Simulation summary

orthorhombic LaScO3 (space group Pnma), Se substituting for O (SeO) (4-fold site), 1 out of 24 by HSE => calculated largest energy gap near the Fermi level 5.148 eV, calculated energy gap between occupied and unoccupied states 5.148 eV; vs observed: undoped LaScO3 (Pnma): band gap = 6.0 eV (onset of optical conductivity)
KHfO3 (space group C2/c) by GGA-PBEsol => formation enthalpy -2.54 eV/atom
rock salt PbSe by rSCAN => median energy of optical transitions 2.874 eV
Cs2TeCl4Br2 (100) (space group I4/mmm), 7.5 Å thick film by r²SCAN => calculated energy band gap 2.87 eV
TaV2 (space group P6_3/mmc) by MS-PBEl => electronic density of states near the Fermi level (within about 0.4 eV) 0.990 states/eV per atom
Y4GaAu3 (space group Cm) by GGA-PBEsol => electronic density of states near the Fermi level (within about 0.4 eV) 0.735 states/eV per atom
ordered Mg0.2Cd0.6Hg0.2O (space group Cm) by optPBE-vdW => formation enthalpy -1.32 eV/atom
M-YNbO4, C substituting for O (CO) (4-fold site), 1 out of 16 by HSE => cell length a 7.068 angstrom, unit-cell edge length b 10.99 angstrom, c-axis length 5.093 angstrom, average distance from the dopant site to its nearest neighbor 2.052 angstrom, change in cell volume per atom 1.902 %
V2Ru3Ir3 (space group Pm), neutral antisite Ru on the vanadium sublattice (Ru_V) (site 1 of 2), 32-atom host supercell by r²SCAN => average outward displacement of the defect's nearest neighbors 0.004 angstrom, max. displacement of host atoms 0.016 angstrom
Ca6AuSb2 (10-10) (space group P-62m), 21.3 Å thick film by HISS => calculated energy band gap 0.00 eV
ZrCuSi (001) (space group Pnma), 3.6 Å thick film by r2SCAN+SOC (remark: doubtful: it includes the strain energy of another functional's geometry) => surface energy γ 2.09 J m-2
InSbSe4 (space group P2/m), S substituting for Se (SSe) (next to 2 In, 1 Sb and 1 Se), 1 out of 16 by rVV10 => substitutional energy -0.14 eV